First-principles data

With DFT-PBE, we obtain for In substituting for W in WMoSe4 in P-6m2 (1 in 4) a theoretical widest gap near the Fermi level of 0.393 eV and a theoretical gap between filled and empty levels of 0.000 eV. Experiment gives Mo0.5W0.5Se2 (monolayer, P63/mmc) an optical gap of 1.57 eV (monolayer, 300 K, photoluminescence).
Calculations on the (001) face of As2 Zr1 in No. 62 (4.6 Å film) with PET-OMat-S (machine-learned potential) yield a surface energy of 0.93 J/m2.